DFT results

Crystal	Space group	System	Functional	Volume [Å³ per atom]	experimental value
tetragonal KNaLaTaO5	#129	-	r2SCAN meta-GGA	15.4	-
V2B5	R-3m	-	r2SCAN meta-GGA	7.8	-
cubic beryllium rhodium oxide BeRh2O4	#227	-	r2SCAN meta-GGA	9.6	-
tetragonal magnesium molybdenum silicide MgMo2Si2	#127	-	r2SCAN meta-GGA	14.5	-
triclinic NaSiTe2	#2	-	r²SCAN+rVV10	31.7	-
hexagonal lutetium cobalt oxide LuCoO3	#185	-	r²SCAN+U	11.7	LuCoO3 (Pnma): volume = 10.01 Å³/atom (diffraction)
CsBa8O8	Cmmm	-	r²SCAN+rVV10	26.1	-
orthorhombic thorium silicide Th3Si4	#71	-	r2SCAN meta-GGA	22.6	-
In2Ta3HSe6	P-3c1	-	r²SCAN+rVV10	22.0	-
rhombohedral lithium silver bismuth selenide Li3AgBi4Se8	#166	-	r²SCAN+rVV10	24.2	-
triclinic Y5AlSi6O21	#1	-	PBE0	12.2	-
Li11Zr24N36H	Pmm2	no spin	r2SCAN meta-GGA	11.8	-
monoclinic potassium arsenide K5As4	#12	-	DFT (PBEsol)	31.5	-
K8Ba7Nb8TeS32	P1	-	r2SCAN meta-GGA	29.6	-
monoclinic Na2CaCu2Ge2Se6	#5	-	r²SCAN+rVV10	24.1	-
orthorhombic Mg3Ag5 intermetallic	#51	spin polarization neglected	r2SCAN meta-GGA	17.8	-
Y2Ni2O7	P-1	-	r2SCAN meta-GGA	13.3	-
cubic cadmium aluminum oxide Cd4Al6O13	#217	-	r2SCAN meta-GGA	14.2	-
monoclinic SrLa23V7BO48	#6	-	HSE06 hybrid DFT	15.8	-
hexagonal calcium nickel boride CaNi4B	#191	-	DFT (PBEsol)	12.0	-
monoclinic BeGa7Al7PbAs16	#5	-	HSE06 hybrid DFT	23.0	-
orthorhombic Hf2Si3Se	#63	-	r²SCAN+rVV10	17.0	-
orthorhombic YNi4Ga intermetallic	#65	-	r2SCAN meta-GGA	13.8	-
LiAlN	P-3m1	-	r2SCAN meta-GGA	10.3	-